First-principles data

According to r²SCAN+SOC, Tl<sub>2</sub>PbCr<sub>2</sub>O<sub>8</sub> (R-3m) has a r²SCAN bandgap including SOC of 2.11 eV.
At the r²SCAN+SOC level, Cs2SnIBr5 (I4mm) shows a r²SCAN bandgap including SOC of 1.01 eV. Measurements on Cs2SnIBr5 (alloy, Fm-3m) find an optical gap of 2.36 eV (film, UV-vis-NIR absorption edge).
According to r²SCAN+SOC, Cs<sub>3</sub>Sr<sub>2</sub>CaBr<sub>9</sub> (P-3m1) has a r²SCAN bandgap including SOC of 4.97 eV.
At the r²SCAN+SOC level, Ba<sub>3</sub>LaTa<sub>3</sub>O<sub>12</sub> (R3m) shows a r²SCAN bandgap including SOC of 3.70 eV.
At the r²SCAN+SOC level, K2SrNb6F18 (R-3) shows a r²SCAN bandgap including SOC of 1.63 eV.
At the r²SCAN+SOC level, RbNiPaSe<sub>3</sub> (Cmcm) shows a r²SCAN bandgap including SOC of 0.38 eV.
According to r²SCAN+SOC, KCuC<sub>2</sub> (P4<sub>2</sub>/mmc) has a r²SCAN bandgap including SOC of 1.97 eV.
At the r²SCAN+SOC level, cristobalite-type boron phosphate shows a r²SCAN bandgap including SOC of 8.26 eV.
At the r²SCAN+SOC level, CsCu2F7 (C2/c) shows a r²SCAN bandgap including SOC of 1.16 eV.
According to r²SCAN+SOC, GaGeSbSe (P3m1) has a r²SCAN bandgap including SOC of 0.44 eV.
According to r²SCAN+SOC, PbSnTe<sub>2</sub> (R3m) has a r²SCAN bandgap including SOC of 0.00 eV.
At the r²SCAN+SOC level, In3AlSb4 (I-42m) shows a r²SCAN bandgap including SOC of 0.38 eV.